Na3BS3 (C2/c): theory against experiment

### Volume
| source | value | notes |
|---|---|---|
| expt. | 20.90 Å³/atom | diffraction |
| SevenNet-0 (machine-learned potential) | 21.17 Å³/atom | calculated |
| DFT-PBEsol | 20.29 Å³/atom | calculated |
| the RPA on the volume (on PBEsol's orbitals) | 20.4 Å³/atom | calculated |
| r2SCAN+D3(BJ) | 19.74 Å³/atom | calculated |
| DFT (LDA) | 19.24 Å³/atom | calculated |
| r2SCAN+rVV10 | 19.98 Å³/atom | calculated |
| DFT (r2SCAN) | 20.48 Å³/atom | calculated |
| DFT-PBE | 21.39 Å³/atom | calculated |
| PET-OMat-S (machine-learned potential) | 21.22 Å³/atom | calculated |